Simulation summary

Calculations on ZrNbSi2As2 (P4mm, #99) (in the unit cell of TiNbSi2As2) with PBEsol yield a c-axis resistivity scaling figure of merit (ρ0λ) of 43.69 10⁻¹⁶ Ω m².

With rev-vdW-DF2, we obtain for Ba2CuAgO3 (Cm, #8) a formation energy per atom of -1.8 eV per atom.

In the lab, unstrained Al2O3 (corundum, R-3c) shows a highest zone-centre phonon of 751 cm⁻¹ (ceramic, Raman backscattering). Calculations on Al2O3 (R3m, #160) (ε_biax = +3% in the (0001) plane) with r2SCAN (remark: without LO-TO splitting) yield an ω_max(Γ) of 756 cm-1.

With r2SCAN, we obtain for Tl5Cl2Br3 (C2/m) an ε∞ (isotropic average) of 4.353 and a static refractive index n(0) averaged over directions of 2.086.

Calculations on Pd3Sn (Pmmn, #59) with r2SCAN+rVV10 yield a calculated Eg of 0.0 eV.

With PBEsol+D3(BJ), we obtain for As2OS2 (P1, #1) (remark: doubtful: it relaxed to a cell whose proportions differ from the given one's by over 8%) a formation energy per atom of -0.5 eV per atom.

Calculations on GeHfO3 (R3m) with SG4 yield a hole effective mass mh* harmonically averaged over directions of 1.372 m0.

With HSE06, we obtain for Mg2AgGaSe4 (I-42m) (+3.38% shear strain between [100] and [001]) a calculated Eg of 2.4 eV.

Calculations on Zn2CdGe3As6 (C2, #5) with SCAN (remark: doubtful: it includes the strain energy of another functional's geometry) yield a formation energy per atom of -0.1 eV per atom.

With PBEsol, we obtain for HfTa2Cu (P4/mmm, #123) a DOS within ~0.4 eV of EF of 0.943 states/eV per atom and a largest normal-mode wavenumber at the simulation cell's Brillouin-zone center of 197.9 cm-1.

With MACE-MPA-0 (machine-learned potential), we obtain for CaNiRuGe2 (I-4m2, #119) a V/N of 18 Å³/atom.

With HSE06, we obtain for Ba3SrCa2F6 (C2/m, #12) a formation energy per atom of -3.0 eV per atom.

With PET-MAD-S 1.6 (machine-learned potential), we obtain for ScInN2 (I41/amd) a Hill shear modulus of 119.1 GPa, a Young's modulus (Voigt–Reuss–Hill average) of 296.6 GPa, an elastic constant C11 of 326.1 GPa, an elastic constant C12 of 124.0 GPa, an elastic constant C13 of 135.6 GPa and an elastic constant C33 of 307.3 GPa.

Calculations on Ti6HfNb2In3 (Cmmm, #65) (ε_biax = -2.4% in the (001) plane) with PBEsol (remark: without LO-TO splitting) yield an ω_max(Γ) of 252 cm-1.

With HSE06, we obtain for ordered Mo0.375W0.625 (C2, #5) a calculated Eg of 0.0 eV.

Calculations on NiCuZnAl (P4mm, #99) (in the unit cell of PdCuZnAl) with PBEsol yield a DOS within ~0.2 eV of EF of 0.361 states/eV per atom, an average band velocity magnitude at EF of 7.912 10⁵ m/s, a Drude plasma energy ħω_p averaged over directions of 7.244 eV, an ωp (basal plane) of 7.274 eV, a c-axis Drude plasma frequency of 7.184 eV and a directionally averaged resistivity–mean free path product of 8.222 10⁻¹⁶ Ω m².

With r2SCAN+SOC, we obtain for Y6BiO12 (R-3, #148) a DOS within ~0.4 eV of EF of 0.577 states/eV per atom.

With LDA, we obtain for ordered Mg0.5Zn0.5Se (P-4m2, #115) (at 6 GPa) a calculated Eg of 2.2 eV.

With PET-OMat-S (machine-learned potential), we obtain for MoRu2RhAl2 (P4mm, #99) a bulk modulus of 216 GPa.

Experiment gives InSb (zinc blende, F-43m) a highest zone-centre phonon of 180 cm⁻¹ (Raman spectroscopy). With PBEsol+D3(BJ), we obtain for wurtzite InSb (remark: without LO-TO splitting) an ω_max(Γ) of 183 cm-1.

With HSE06, we obtain for TiPd4 (I4/m, #87) a V/N of 15 Å³/atom.

With PET-MAD-S 1.6 (machine-learned potential), we obtain for Mg3Te2Cl2 (I213, #199) a bulk modulus of 35 GPa.

With rVV10, we obtain for Sn3GeS6Se2 (P3m1) a V/N of 24 Å³/atom.

Calculations on ordered GeS0.25Se0.25Te0.5 (R3m, #160) with r2SCAN yield a formation energy per atom of 0.1 eV per atom.

Calculations on MgCdZnTe2Se (C2, #5) with r2SCAN yield a V/N of 30 Å³/atom.

Calculations on CuGaCl4 (I-4, #82) with PBEsol yield a bulk modulus of 7 GPa.

Calculations on BaLaCuSe3 (Cmcm) (on the lattice of BaYCuSe3) with HSE06 yield a mean NN distance of 2.664 Å and a mean distance between the lanthanum site and the 6 closest atoms of 2.928 Å.

Calculations on AgScSe2 (R-3m, #166) with PET-OMat-S (machine-learned potential) yield a V/N of 27 Å³/atom.

Calculations on SrCaO2 (I41/amd) with r2SCAN yield a low-frequency dielectric constant of 20.

With HLE16, we obtain for Sr2ZnO2Cl2 (C2/m, #12) a calculated direct gap Eg,dir of 5.529 eV.

With SG4, we obtain for body-centered cubic Nb (ε_biax = +2% in the (001) plane) a ρ0λ within the basal plane of 4.016 10⁻¹⁶ Ω m², a c-axis resistivity scaling figure of merit (ρ0λ) of 3.751 10⁻¹⁶ Ω m², a strain energy Es of 9.288 meV per atom and an average in-plane stress (tensile positive) of 3.910 GPa.

Calculations on CaSc2Ni3 (P4/mmm, #123) with HSE12s yield a lowest Γ-point phonon frequency excluding acoustic modes (imaginary reported as negative) of 67.98 cm-1.